PBE predicts that Ba2TiSnO6 (P4/mmm) has a V/N of 14 Å^3/atom.
PBEsol predicts that ScMo2Cr (P2/m) (biaxially strained by +1% in the (100) plane) has a V/N of 15 Å^3/atom.
PET-OMat-S (machine-learned potential) gives Ga2AlAs2Sb (P3m1) (uniaxially strained by +1% along [11-20]) a V/N of 26 Å^3/atom.
Experiment gives MgS (Fm-3m) a volume of 17.61 Å³/atom (diffraction). PBE gives rock-salt MgS (Fm-3m) a V/N of 18 Å^3/atom.
Experimentally, unstrained CrN (Fm-3m) has a volume of 8.92 Å³/atom (diffraction). PBEsol predicts that CrN (I4/mmm) (biaxially strained by -4.5% in the (001) plane) has a V/N of 8 Å^3/atom.
LDA gives InGa3Se2S2 (P3m1) a V/N of 23 Å^3/atom.
Experiment gives SiC (R3m) a volume of 10.33 Å³/atom (diffraction). PBEsol predicts that SiC (P63mc) has a V/N of 10 Å^3/atom.
r²SCAN predicts that CdHgSSe (R3m) (-1% uniaxial strain along [0001]) has a V/N of 27 Å^3/atom.